{"compound": "tetragonal SrTiO3", "method": "PET-MAD-S 1.6 (machine-learned potential)", "V/N [Å3/atom]": 12, "lab value": "volume = 11.84 Å³/atom (diffraction)"}
{"compound": "intermetallic CrFeZnAl", "space_group": "P4mm, #99", "method": "DFT (PBE)", "V/N [Å3/atom]": 13}
{"compound": "ordered Ta0.25Nb0.75O2", "space_group": "Cmmm, #65", "system": "uniaxially strained by +0.5% along [001]", "method": "r2SCAN meta-GGA", "V/N [Å3/atom]": 12}
{"compound": "Cs3LuH3Br3", "space_group": "R3m, #160", "system": "pressure: 1 GPa", "method": "DFT (PBE)", "V/N [Å3/atom]": 31}
{"compound": "CdSbAlS4", "space_group": "I-4, #82", "system": "pressure: 1.5 GPa", "method": "DFT (PBEsol)", "V/N [Å3/atom]": 23}
{"compound": "ZrTiSi2", "space_group": "Pmc21", "system": "+1.2% biaxial strain in the (001) plane", "method": "DFT (PBEsol)", "V/N [Å3/atom]": 16}
{"compound": "intermetallic FeGa4", "space_group": "Im-3m, #229", "method": "r2SCAN meta-GGA", "remark": "doubtful", "V/N [Å3/atom]": 17}
{"compound": "Ag7In3", "space_group": "P3m1", "system": "-0.8% uniaxial strain along [0001]", "method": "DFT (PBE)", "remark": "doubtful: the k-mesh, or the interpolation on it, may be too coarse", "V/N [Å3/atom]": 20}